Calculated properties

DFT-PBE predicts that a sheet of HfZrSiGeTe8 has a mean distance to the nearest neighbour of 2.731 Å, a height between the outermost atoms of 7.415 Å, a lattice constant a of 4.007 Å, a lattice constant b of 11.03 Å and a mean distance from the Zr site to its 8 nearest neighbours of 2.977 Å.
DFT-PBE predicts that TbFeAl (space group Amm2) has a volume of 18.2 Å³ per atom.
DFT-PBEsol gives RuHfSr2O6 (space group I4/m) (+2% (001) biaxial strain) a strain normal to the (001) plane of -1.002 %.
PBE+D3(BJ) gives Zn2N (space group R-3m) a volume of 12.0 Å³ per atom.
HSE06@PBE gives BaNa4S2Br2 (space group P4/mmm) (at the lattice parameters of Na4BaS2I2) a calculated smallest direct gap of 3.042 eV.
HSE06@PBE predicts that Li3Na3Sb2 (space group P3m1) has a calculated smallest direct gap of 1.509 eV.
WC gives SmSbTe (space group P4/nmm) ([110]–[001] shear strain: +2.25%) a net moment of 1.78 μB per atom.
DFT-PBE predicts that Re4Ru (space group I4/mmm) (pressure: 3 GPa) has a density of states within about 0.2 eV of the Fermi level of 0.953 states/eV per atom.
PET-OMat-S (machine-learned potential) predicts that GeMoO5 (space group Pmn2_1) (under uniaxial strain of +1.5% in the [010] direction) has a volume of 12.8 Å³ per atom.
Vashishta (force field) gives zincblende indium(III) phosphide (remark: without LO-TO splitting) a top optical phonon of 320 cm⁻¹. In experiments on it, the highest zone-centre phonon is 305 cm⁻¹ (zinc blende, single crystal, 300 K, Raman scattering).
DFT-PBEsol predicts that SiGe3 (space group P3m1) (+2% biaxial strain in the (0001) plane) has an energy relative to the unstrained cell of 9.295 meV/atom and a mean in-plane stress, positive in tension of 3.271 GPa.
DFT-PBE predicts that SnTiCa2O6 (space group Pmm2) (remark: doubtful) has a hole mass (harmonic mean over directions) of 1.562 m_e.
DFT-PBE predicts that wurtzite boron arsenide ((0001)-plane biaxial strain: +2%, cell clamped out of plane) (remark: without LO-TO splitting) has a top optical phonon of 669 cm⁻¹. In experiments on unstrained BAs (zinc blende, F-43m), the highest zone-centre phonon is 698 cm⁻¹ (single crystal, 294 K, Raman spectroscopy).
SevenNet-l3i5 (machine-learned potential) predicts that NiFe3B4 (space group Imm2) has a volume of 8.0 Å³ per atom.
DFT-PBE predicts that Ni9PtPdMn (space group P4mm) has a net moment of 0.77 μB per atom.
DFT-PBE predicts that AlTa3C2 (space group P6_3/mmc) has a lattice constant a of 3.101 Å, a lattice constant c of 19.28 Å, a density of 12.28 g/cm³ and a mean distance to the nearest neighbour of 2.310 Å. In experiments on it, a = 3.09, c = 19.15 Å (MAX phase) and the density is 12.2 g/cm³ (theoretical density from lattice parameters).
SevenNet-0 (machine-learned potential) predicts that TaBiPb2O6 (space group P4/mmm) (pressure: 3 GPa) has a volume of 15.3 Å³ per atom.
AM05 predicts that InGaP2 (space group R3m) (on the lattice of InGaAs2) has a calculated smallest direct gap of 0.146 eV. Experimentally, unstrained InGaP2 (CuPt-ordered, R3m) has a band gap of 1.8 eV (298 K, spontaneously ordered sample, approximate value).
DFT-r2SCAN predicts that Ni3Mn (space group P-6m2) (remark: doubtful) has a volume of 11.6 Å³ per atom. Measurements on Ni3Mn (Pm-3m) find a volume of 11.60 Å³/atom (diffraction).
GLLB-SC predicts that SnSiO4 (space group Cmmm) has a hole mass (harmonic mean over directions) of 1.619 m_e.
DFT-r2SCAN predicts that fluorite-type nickel disilicide has a volume of 13.0 Å³ per atom. Experiment gives it a volume of 13.17 Å³/atom (diffraction).
DFT-PBE gives ScYSb4 (space group Amm2) ((100)-plane biaxial strain: -3.6%, cell clamped out of plane) a mean distance to the nearest neighbour of 3.058 Å, a shortest distance from Sc to its first shell of neighbours of 3.067 Å and a longest distance from Sc to its first shell of neighbours of 3.161 Å.
GLLB-SC predicts that Ti2N2O (space group Cc) (remark: doubtful) has a mean electron mass of 1.60 electron masses.
DFT-PBEsol gives cubic perovskite BZO a lowest optical phonon at the zone centre (negative if imaginary) of 88.46 cm⁻¹.
DFT-PBEsol predicts that Co7Ni (space group Pmm2) (-0.75% biaxial strain in the (001) plane) has a net moment of 1.45 μB per atom.
DFT-PBE predicts that NbTaCu2S6 (space group Pmc2_1) (under uniaxial strain of +0.8% in the [010] direction) (remark: doubtful) has a mean electron mass of 1.06 electron masses.
rev-vdW-DF2 predicts that MnPO3 (space group C2/m) has an energy of formation of -1.74 eV per atom.
DFT-PBE predicts that In3GaS4 (space group I422) (at 0.5 GPa) has a volume of 24.7 Å³ per atom.
DFT-PBE predicts that Pb4P (space group I4/mmm) has a density of states within about 0.2 eV of the Fermi level of 0.439 states/eV per atom.
PW91 predicts that Al4Ga3P5As2 (space group R3m) has an energy of formation of -0.55 eV per atom.
SCAN gives Cs2SeBr6 (cesium hexabromoselenate) (space group Fm-3m) a calculated smallest direct gap of 2.357 eV.
DFT-PBEsol predicts that AlScLa2O6 (space group I4/m) (+0.8% (001) biaxial strain) has a lattice constant a of 5.538 Å, a lattice constant c of 7.813 Å, a density of 6.178 g/cm³, a mean distance to the nearest neighbour of 2.032 Å, a shortest distance from Al to its first shell of neighbours of 1.872 Å and a longest distance from Al to its first shell of neighbours of 1.933 Å.